Simulation summary

1. Zn4Ta2O9 (P-3c1): r2SCANh computed smallest direct gap 4.60 eV, computed E_gap with SO coupling 4.51 eV, ρ 7.82 g cm⁻³, formation energy with respect to competing phases 30 meV per atom
2. ZrGeO4 (I41/amd), temperature: 300: Boltzmann equation in r2SCAN directionally averaged lattice thermal conductivity κ_L at 300 K from the r2SCAN phonon BTE 13.85 W m⁻¹ K⁻¹, lattice thermal conductivity along the least conductive direction at 300 K (r2SCAN) 13.0 W m⁻¹ K⁻¹, ratio of maximum to minimum directional lattice thermal conductivity at 300 K from the Boltzmann transport equation with the r2SCAN functional 1.20, r2SCAN Boltzmann-equation mean phonon linewidth relative to frequency at 300 K 1.38 %, off-diagonal share of the lattice thermal conductivity at 300 K from r2SCAN Boltzmann transport 3.68 %
3. Sr9O7 (P-6m2): r2SCAN+rVV10 B_0 61 GPa
4. L12 PdCu3 (Pm-3m): DFT-PBEsol ρ 10.11 g cm⁻³, formation energy with respect to competing phases -11 meV per atom, Fermi-level density of states 0.40 per eV per atom
5. Ca2HgAsP (Cmc21), temperature: 300: Boltzmann equation in PET-MAD, on a structure that the potential relaxed and DFT didn't MLIP-BTE ⟨κ_lat⟩ at 300 K 0.75 W m⁻¹ K⁻¹, largest principal value of the lattice thermal conductivity tensor at 300 K (machine learning interatomic potential, phonon BTE) 0.92 W m⁻¹ K⁻¹, LTC in the most thermally resistive direction at 300 K from the phonon Boltzmann equation with MLIP force constants 0.54 W m⁻¹ K⁻¹, ratio of largest to smallest principal lattice thermal conductivity at 300 K from the phonon Boltzmann equation with a machine-learnt potential 1.70, MLIP-BTE average κ_lat at 300 K with no isotope scattering 0.75 W m⁻¹ K⁻¹, mean frequency-normalised phonon linewidth at 300 K from MLIP-based Boltzmann transport 5.20 %
6. ZrNbN (P4/mmm), spin-orbit: if heavy: r2SCAN with the coupling to phonons Sommerfeld coefficient γ (r2SCAN, SOC-corrected where applicable) 5.53 mJ/(mol K²)
7. NaScS2 (R-3m), temperature: 300, grain: 20: Boltzmann equation in PET-MAD, on a structure that the potential relaxed and DFT didn't MLIP-BTE ⟨κ_lat⟩ at 300 K 6.97 W m⁻¹ K⁻¹, largest principal value of the lattice thermal conductivity tensor at 300 K (machine learning interatomic potential, phonon BTE) 8.69 W m⁻¹ K⁻¹, LTC in the most thermally resistive direction at 300 K from the phonon Boltzmann equation with MLIP force constants 3.54 W m⁻¹ K⁻¹, ratio of largest to smallest principal lattice thermal conductivity at 300 K from the phonon Boltzmann equation with a machine-learnt potential 2.45, MLIP-BTE average κ_lat at 300 K with no isotope scattering 7.01 W m⁻¹ K⁻¹, mean frequency-normalised phonon linewidth at 300 K from MLIP-based Boltzmann transport 1.26 %
8. Cu2Al3Se (R-3m): DFT-r2SCAN formation energy from the elements -0.21 eV atom⁻¹
9. ZnBi2 (P41212): DFT-HSE06 magnetic moment 0.00 μB/atom
10. K2GeH2 (P-1): DFT-r2SCAN (remark: the magnetic order is undecided) maximum magnetic moment on an individual atom 0.01 Bohr magnetons, saturation magnetic polarisation J_s 0.02 T, abs((N_↑ − N_↓)/(N_↑ + N_↓)) at E_F 33 %
11. ScNb3O6 (R-3): PBEsol+U, on the structure from r2SCAN, of the electrons alone, at long wavelengths birefringence Δn 0.230, refr. index 2.993
12. TlPb4LaSe6(102) surface (I41/amd): r2SCAN+rVV10 (remark: perhaps lowered by a distortion) γ_surf 0.43 J/m^2
13. Ti3Ta6O14 (P-1): r2SCAN+U (remark: the magnetic order is undecided) magnetic moment 0.04 μB/atom
14. Pt2Si (Fm-3m): DFT-r2SCAN V/N 15.4 Å3/atom; vs expt.: Pt2Si (I4/mmm): volume = 15.49 Å³/atom (diffraction)
15. SrTh3Si8 (P6/mmm): DFT-r2SCAN shear modulus 42 GPa, E-modulus 109 GPa
16. Ag2BiHg2Al4SbTe6 (Pmm2): DFT-HSE06 computed band-gap energy 0.29 eV
17. Pb4PdS4 (R3m): rev-vdW-DF2 formation energy from the elements -0.47 eV atom⁻¹
18. Pd2HfS6 (P3m1): DFT-HSE06 computed smallest direct gap 1.28 eV
19. Ta3C2S2 (R-3m): DFT-r2SCAN Fermi velocity (RMS average) 3.15 10⁵ m/s, plasma frequency along the a axis 3.33 eV, ħω_p,b 3.33 eV, ħω_p,c 2.26 eV, average in-plane plasma frequency (r2SCAN) 3.33 eV
20. CuMgHg2GaTe5 (C2221): r2SCAN+rVV10 ρ 6.37 g cm⁻³, formation energy with respect to competing phases 27 meV per atom, energy of cohesion 2.67 eV atom⁻¹
21. Na2Cd3GeTe3Se3 (P1): DFT-r2SCAN V/N 30.0 Å3/atom
22. WO3 (R-3c): DFT-r2SCAN computed smallest direct gap 1.35 eV; vs expt.: WO3 (P21/c): smallest direct gap = 3.5 eV (direct optical gap, photoelectrochemical)
23. AcN (R3m), (12-32) surface: r2SCAN+rVV10 γ_surf 1.00 J/m^2
24. AgHg3(10-12) surface (P-6m2): DFT-r2SCAN (remark: perhaps lowered by a distortion) γ_surf 0.31 J/m^2
25. Na7Sr8Mg9 (P-3m1): r2SCAN, quasi-harmonic to first order α_V/3 at 300 K (r2SCAN) 27.5 ppm/K, thermodynamic Gruneisen parameter γ_th at T = 300 K from the r2SCAN meta-GGA 1.21, constant-volume thermal pressure coefficient at 300 K from the r2SCAN functional 1.38 MPa/K
26. ZnGa2SiN4 (I-4): DFT-HSE06 V/N 10.8 Å3/atom
27. ordered Hf0.5Zr0.5O2 (P-4m2): DFT-r2SCAN V/N 11.1 Å3/atom
28. Ca7MgPd (F-43m): DFT-r2SCAN ρ 2.01 g cm⁻³, formation energy with respect to competing phases 69 meV per atom, energy of cohesion 2.41 eV atom⁻¹, Fermi-level density of states 0.82 per eV per atom
29. Na2InAlSn4 (P21): r2SCANh computed band-gap energy 0.85 eV
30. CuAl3Sb2Te2 (Pmc21): DFT-r2SCAN highest principal lattice thermal conductivity (LTC) at 300 K from an r2SCAN phonon BTE calculation 14.17 W m⁻¹ K⁻¹
31. 2H-WTe2 (P63/mmc): r2SCAN+D4 shear modulus 30 GPa, E-modulus 72 GPa; vs expt.: WTe2 (Pmn21): Young's modulus = 149.1 GPa (monolayer)
32. NbV2O3 (P4/mmm): DFT-r2SCAN ρ 6.10 g cm⁻³, formation energy with respect to competing phases 71 meV per atom, energy of cohesion 6.23 eV atom⁻¹, Fermi-level density of states 0.60 per eV per atom